{"formula": "layered LiCrO2", "sg": "R-3m", "xc": "r2SCAN+U", "largest atomic magnetic moment [μ_B]": 2.41, "spontaneous magnetization [T]": 0.00, "lowest energy among non-FM spin configurations, referenced to FM [meV per magnetic atom]": -45, "experimental value": "ordered moment 2.68 μB (for Cr, give or take 0.13)"}
{"formula": "Cu3Au-type Ni₃Pt", "xc": "r2SCAN", "largest atomic magnetic moment [μ_B]": 0.90, "spontaneous magnetization [T]": 0.70, "Fermi-level spin polarization magnitude [%]": 76, "lowest energy among non-FM spin configurations, referenced to FM [meV per magnetic atom]": 82, "experimental value": "saturation moment per atom 0.38 μB (Cu3Au type (L1_2), ordered, annealed, ordered; extrapolated to 0 K)"}
{"formula": "perovskite CaMnO₃", "sg": "Pnma, no. 62", "xc": "HSE06", "largest atomic magnetic moment [μ_B]": 2.54, "spontaneous magnetization [T]": 0.00, "lowest energy among non-FM spin configurations, referenced to FM [meV per magnetic atom]": -37, "experimental value": "ordered moment 2.6 μB (for Mn)"}
{"formula": "MnTaO4", "sg": "P-1", "xc": "r2SCAN", "largest atomic magnetic moment [μ_B]": 3.23, "spontaneous magnetization [T]": 0.00, "lowest energy among non-FM spin configurations, referenced to FM [meV per magnetic atom]": -23}
{"formula": "VTe₂ (vanadium telluride)", "sg": "C2/m, no. 12", "xc": "r2SCAN+rVV10", "remark": "the magnetic order is undecided", "largest atomic magnetic moment [μ_B]": 1.55, "spontaneous magnetization [T]": 0.20, "Fermi-level spin polarization magnitude [%]": 57, "lowest energy among non-FM spin configurations, referenced to FM [meV per magnetic atom]": 2}
{"formula": "dhcp Sm", "sg": "P6₃/mmc, no. 194", "xc": "r2SCAN", "remark": "4f moments left out; the magnetic order is undecided", "largest atomic magnetic moment [μ_B]": 0.16, "spontaneous magnetization [T]": 0.00, "Fermi-level spin polarization magnitude [%]": 0.00, "lowest energy among non-FM spin configurations, referenced to FM [meV per magnetic atom]": -3, "experimental value": "Sm (rhombohedral, R-3m): ordered moment 0.1 μB (for Sm)"}
{"formula": "Ba₂₄CrSi₇O₄₀", "sg": "I4̄m2, no. 119", "xc": "r2SCAN0", "remark": "the magnetic order is undecided", "largest atomic magnetic moment [μ_B]": 1.52, "spontaneous magnetization [T]": 0.02}
{"formula": "CaMnB₂O₅", "sg": "P2₁/c, no. 14", "xc": "r2SCAN+U", "largest atomic magnetic moment [μ_B]": 4.25, "spontaneous magnetization [T]": 0.00, "lowest energy among non-FM spin configurations, referenced to FM [meV per magnetic atom]": -21}
{"formula": "MgTi4N2", "sg": "Cmcm", "xc": "r2SCAN", "remark": "the magnetic order is undecided", "largest atomic magnetic moment [μ_B]": 0.25, "spontaneous magnetization [T]": 0.00, "Fermi-level spin polarization magnitude [%]": 0.00, "lowest energy among non-FM spin configurations, referenced to FM [meV per magnetic atom]": -4}
{"formula": "intermetallic NdDy", "sg": "R3m, no. 160", "xc": "r2SCAN+rVV10", "remark": "4f moments left out", "largest atomic magnetic moment [μ_B]": 0.24, "spontaneous magnetization [T]": 0.01, "Fermi-level spin polarization magnitude [%]": 9, "lowest energy among non-FM spin configurations, referenced to FM [meV per magnetic atom]": -22}
{"formula": "Ba₈Cr₇AsF₄₀", "sg": "P1, no. 1", "xc": "r2SCAN+U", "remark": "the magnetic order is undecided", "largest atomic magnetic moment [μ_B]": 2.38, "spontaneous magnetization [T]": 0.04, "lowest energy among non-FM spin configurations, referenced to FM [meV per magnetic atom]": -1}
{"formula": "intermetallic Y₆Co₂In", "sg": "Immm, no. 71", "xc": "r2SCAN+rVV10", "largest atomic magnetic moment [μ_B]": 1.19, "spontaneous magnetization [T]": 0.02, "Fermi-level spin polarization magnitude [%]": 3, "lowest energy among non-FM spin configurations, referenced to FM [meV per magnetic atom]": 4}
{"formula": "CeCr2Al20", "sg": "Fd-3m", "xc": "r2SCAN", "largest atomic magnetic moment [μ_B]": 1.78, "spontaneous magnetization [T]": 0.10, "Fermi-level spin polarization magnitude [%]": 10, "lowest energy among non-FM spin configurations, referenced to FM [meV per magnetic atom]": 99}
{"formula": "BaMn₄O₈ (barium manganese oxide)", "sg": "I4/m, no. 87", "xc": "r2SCAN", "largest atomic magnetic moment [μ_B]": 2.93, "spontaneous magnetization [T]": 0.00, "Fermi-level spin polarization magnitude [%]": 0.00, "lowest energy among non-FM spin configurations, referenced to FM [meV per magnetic atom]": -6}
{"formula": "full-Heusler Ru₂VGe", "xc": "r2SCAN+rVV10", "remark": "the magnetic order is undecided", "largest atomic magnetic moment [μ_B]": 1.03, "spontaneous magnetization [T]": 0.22, "Fermi-level spin polarization magnitude [%]": 98, "lowest energy among non-FM spin configurations, referenced to FM [meV per magnetic atom]": 3}
{"formula": "Sr₈Ca₁₅VSb₁₆ (strontium calcium vanadium antimonide)", "sg": "Cm, no. 8", "xc": "HSEsol", "largest atomic magnetic moment [μ_B]": 2.66, "spontaneous magnetization [T]": 0.03}